Calculated properties

1. Mn5Si3-type Y₅Si₃(11-22): DFT-r2SCAN work function φ 3.21 eV [measured: Y5Si3 (P63/mcm): work function 3.5 eV]
2. Ho₃Tl₅(112) (Cmcm, no. 63): DFT-r2SCAN work function φ 3.88 eV